Calculated properties

## ZrNiCuAl (F-43m), +0.75% biaxial strain in the (001) plane
GGA-PBEsol results
DOS within ~0.2 eV of E<sub>F</sub>: 0.450 states/eV per atom
Fermi velocity averaged over the Fermi surface: 3.719 10⁵ m/s
strain energy: 0.763 meV/atom
half-trace of the in-plane stress tensor (compression negative): 1.242 GPa

## SrLa<sub>2</sub>O<sub>4</sub> (Fd-3m)
DD-RSH-CAM results
calculated band gap E<sub>g</sub>: 6.6 eV

## Ca<sub>2</sub>SiO<sub>4</sub> (C2S) (Fddd)
LDA results
mean atomic volume: 13 A^3/atom
expt.: Ca2SiO4 (P21/c): volume = 12.32 Å³/atom (diffraction)

## Y<sub>2</sub>HfN (Immm), on the lattice of Sc2HfN
r²SCAN results
lowest optical phonon frequency at Γ (imaginary shown as negative): 134.6 cm⁻¹

## TiZr<sub>2</sub>N (Immm)
r²SCAN results
formation enthalpy: -1.1 eV/atom

## NaPVO<sub>4</sub> (I-4)
PBEsol+DMFT results
largest long-lived d-shell local moment in the paramagnetic state: 2.914 Bohr magnetons
largest instantaneous d-electron local moment: 2.976 Bohr magnetons

## ordered Ga<sub>0.75</sub>In<sub>0.25</sub>As<sub>0.5</sub>Sb<sub>0.5</sub> (Pmm2)
GGA-PBEsol results
formation enthalpy: -0.2 eV/atom

## PbLaAuSeTe<sub>2</sub> (Cmcm), on the lattice of PbLaAgSeTe2
HSE results
calculated lowest direct bandgap: 1.324 eV

## ordered In<sub>0.2</sub>Al<sub>0.8</sub>P (R3m)
r²SCAN results
reciprocal of the direction-averaged inverse hole effective mass: 0.392 m_e

## ordered Cd<sub>0.75</sub>Hg<sub>0.25</sub>Se<sub>0.5</sub>Te<sub>0.5</sub> (P3m1)
GGA-PBEsol results
lowest optical phonon frequency at Γ (imaginary shown as negative): 19.88 cm⁻¹

## Ca<sub>4</sub>GaSn (P4/mmm)
GGA-PBEsol results
stiffness matrix element C33: 55.14 GPa
stiffness matrix element C44: 11.52 GPa
orientationally averaged unscreened plasma frequency: 2.041 eV
in-plane Drude plasma frequency: 2.377 eV
Drude ħω_p (c-axis component): 1.098 eV
direction-averaged ρλ: 26.79 10⁻¹⁶ Ω m²

## CaAl2Si2-type BaMg<sub>2</sub>As<sub>2</sub>
r²SCAN results
crystallographic density D<sub>x</sub>: 4.136 g/cm³
average nearest-neighbor distance ⟨d<sub>NN</sub>⟩: 2.829 Å
a-axis lattice constant: 4.480 Å
c: 7.756 Å
mean bond length between the As site and its 4 nearest neighbours: 2.705 Å

## SrTiPt2Ga (I-4m2)
PET-OMAD-S (machine-learned potential) results
remark: without LO-TO splitting
highest phonon wavenumber at q = 0 (without LO–TO splitting): 247 cm⁻¹

## Pt<sub>7</sub>Te (Fm-3m)
GGA-PBEsol results
bulk elastic modulus: 246 GPa

## In4AlAs5 (R3m)
r²SCAN results
reciprocal of the direction-averaged inverse hole effective mass: 0.081 m_e

## In4P3Sb (P-43m)
GGA-PBEsol results
bulk elastic modulus: 58 GPa